Simulation summary

Q: What does HSE give for Fe7Al2 (P-3m1, #164) (+1.2% biaxial strain in the (0001) plane)?
A: The calculated bandgap is 0.00 eV.

Q: What does r²SCAN+SOC give for HfNb2CN2 (Immm, #71)?
A: The DOS within ~0.2 eV of E_F is 0.365 states/eV per atom.

Q: What does PET-OMAD-S (machine-learned potential) give for Cu2HfS3 (C2/m, #12) (remark: without LO-TO splitting)?
A: The ω_max(Γ) is 361 1/cm.

Task: estimate the DFT-LDA result for ordered Sn0.375Si0.625 (I-42m, #121).
Answer: average electron effective mass 0.26 m0

Task: estimate the rSCAN result for Zn4S2SeTe (I-4, #82).
Answer: heat of formation -0.81 eV/atom

Task: estimate the PET-OMat-S (machine-learned potential) result for Al5P4Sb (I-4).
Answer: elastic stiffness constant C44 54.61 GPa, ν_VRH 0.259, empirically estimated Vickers hardness 6.389 GPa, aggregate compressional wave velocity V_P 6.795 km/s, polycrystalline transverse sound velocity 3.874 km/s and Debye temperature (elastic) 454.6 K

Task: estimate the rVV10 result for MnGe2I6 (C2/m, #12).
Answer: K_0 20 GPa

Task: estimate the r²SCAN+D3(BJ) result for As2OS2 (P4/nmm, #129).
Answer: volume per atom 16.6 A^3/atom

Q: What does G0W0+BSE give for scheelite scandium orthovanadate?
A: The binding energy E_b of the lowest-energy direct exciton is 0.790 eV, the energy of the first bright exciton is 3.579 eV and the refractive index at 589 nm including excitonic effects is 2.408.

Q: What does HSE give for Ti2NbSn (Cmcm, #63)?
A: The calculated bandgap is 0.00 eV.

Task: estimate the GGA-PBEsol result for Ta2Rh2In (I4/mmm).
Answer: DOS within ~0.2 eV of E_F 0.780 states/eV per atom, Hill shear modulus 41.54 GPa, E_VRH 115.9 GPa, elastic stiffness constant C11 225.2 GPa, elastic stiffness constant C12 194.0 GPa and elastic stiffness constant C13 172.1 GPa

Q: What does GGA-PBEsol give for orthorhombic OsB2 (Pmmn)?
A: The electrical resistivity at 300 K is 25.3 μΩ cm.
In experiments on it, the resistivity is 36 μΩ cm (orthorhombic, ceramic, 300 K, four-probe ac resistivity).

Task: estimate the r²SCAN+rVV10 result for La2Rh4NiPtB2 (I4/mmm, #139).
Answer: DOS within ~0.4 eV of E_F 0.199 states/eV per atom

Q: What does HSE give for Ba2CoAuN (P4/mmm) (at 1.5 GPa)?
A: The minimum optical phonon frequency ω_min at the Γ point (imaginary modes negative) is 38.11 1/cm.

Q: What does HSE give for SrCaPt2Ga (Imm2, #44)?
A: The Debye temperature (elastic) is 237.4 K.

Task: estimate the WC result for Al3P2As (P3m1, #156) (-0.75% uniaxial strain along [1-100]).
Answer: strain-induced change in total energy 0.443 meV atom⁻¹ and σ (uniaxial, tension positive) -0.874 GPa

Task: estimate the PET-OMAD-S (machine-learned potential) result for HfNbRuZn (I4/mmm, #139).
Answer: heat of formation -0.23 eV/atom

Q: What does GGA-PBEsol give for NaLiHfF6 (P312, #149) (remark: doubtful)?
A: The orientationally averaged effective hole mass (harmonic average) is 2.312 m0.

Q: What does r²SCAN give for Mg2Cd4S3Se3 (P3m1, #156) (+1% biaxial strain in the (0001) plane)?
A: The strain-induced change in total energy is 1.428 meV atom⁻¹ and the average in-plane stress (σ_xx + σ_yy)/2 (tensile > 0) is 0.863 GPa.

Task: estimate the GGA-PBEsol result for titanium(IV) oxide-II (Pbcn, #60) (-1.5% biaxial strain in the (001) plane, other dimensions held).
Answer: minimum optical phonon frequency ω_min at the Γ point (imaginary modes negative) 157.4 1/cm, orientationally averaged electronic relative permittivity ε_r,∞ 7.441 and n_∞ (orientational average) 2.728
In experiments on unstrained TiO2 (anatase, I41/amd), the refractive index is 2.6 (at 589 nm, natural mineral). In experiments on unstrained TiO2 (rutile, P42/mnm), the electronic permittivity is 7.3 (square of refractive index).

Q: What does DFT-LDA give for Tl4O4Cl2IBr (Fmm2, #42)?
A: The heat of formation is -0.84 eV/atom.

Task: estimate the r²SCAN result for wurtzite-derived zinc silicon nitride.
Answer: minimum optical phonon frequency ω_min at the Γ point (imaginary modes negative) 145.2 1/cm, orientationally averaged electronic relative permittivity ε_r,∞ 4.793 and n_∞ (orientational average) 2.189
As measured, ZnSiN2 (Pna21) has a refractive index of 2.18 (film, at 676.4 nm, in the basal plane, TM guided mode, assumed to be n_y).

Q: What does PET-OMAD-S (machine-learned potential) give for Sc2TiB6 (P6/mmm, #191)?
A: The minimum optical phonon frequency ω_min at the Γ point (imaginary modes negative) is 295.3 1/cm.

Q: What does SOGGA11 give for TiSi2C3 (P6_3mc, #186) (+3% uniaxial strain along [0001])?
A: The strain-induced change in total energy is 11.85 meV atom⁻¹ and the σ (uniaxial, tension positive) is 11.38 GPa.